With GGA-PBEsol, we obtain for AlGa2InSb4 (Cm, #8) (remark: without LO-TO splitting) a highest-frequency Γ mode without LO–TO splitting of 311 cm-1. Experimentally, ScNiB4 (Pbam) has a volume of 8.84 Å³/atom (diffraction). With GGA-PBE, we obtain for ScNiB4 (Pbam) an atomic volume of 8.8 A^3/atom. Calculations on CuNiSn2 (P-3m1) with PET-OMat-S (machine-learned potential) yield an atomic volume of 18.3 A^3/atom. Calculations on Ga4Al3As7 (R3m, #160) with PET-MAD-S 1.6 (machine-learned potential) yield an atomic volume of 22.9 A^3/atom. Calculations on PbAs2O6 (P-31m, #162) (at 2.5 GPa) with GGA-PBEsol yield a volumetric change of -2.035 %. Calculations on Co2PtNi (Cmmm) (-2.25% uniaxial strain along [001], other dimensions held) with EAM (force field) yield a strain energy of 5.865 meV/atom and a uniaxial stress (+ tensile, − compressive) of -7.289 GPa. With rev-vdW-DF2, we obtain for SnGeSe2 (Cm, #8) a ΔE relative to the Pmc21 configuration of 1.830 meV/atom. Calculations on MoW2Si6 (C222, #21) with PET-OMat-S+D3(BJ) (machine-learned potential) yield an atomic volume of 13.1 A^3/atom. With SevenNet-0 (machine-learned potential), we obtain for Zn5Cd2MgTe8 (P3m1, #156) a C44 of 11.00 GPa. Calculations on cesium auride (Pm-3m, #221) (-0.75% uniaxial strain along [111]) with PET-OMAD-S (machine-learned potential) yield a strain energy of 0.177 meV/atom and a uniaxial stress (+ tensile, − compressive) of -0.205 GPa. In the lab, SnO2 (P42/mnm) at ambient pressure shows a volume of 11.91 Å³/atom (diffraction). With rigid-ion Morse (force field), we obtain for pyrite-type tin dioxide (Pa-3, #205) (at 6 GPa) an atomic volume of 10.8 A^3/atom. Calculations on In3PAs2 (Imm2, #44) with MACE-MPA-0 (machine-learned potential) yield a Θ_D (elastic) of 235.3 K. Calculations on InScN2 (R-3m, #166) (-1.5% uniaxial strain along [0001]) with HSE03 yield a computed electronic band gap of 3.00 eV. Calculations on NiRhCo2P2 (P-62m, #189) (at 5 GPa) with r²SCAN (remark: doubtful) yield an average DOS within approximately ±0.4 eV of the Fermi level of 0.612 states/eV per atom and a spin polarization near the Fermi level of -65.32 %. Calculations on GeSi4C4Sn (Imm2, #44) with MACE-MPA-0 (machine-learned potential) yield a ΔH_f of 0.04 eV per atom. Calculations on Nb2Ti3C2N3 (R3m, #160) with GGA-PBE yield a computed electronic band gap of 0.00 eV.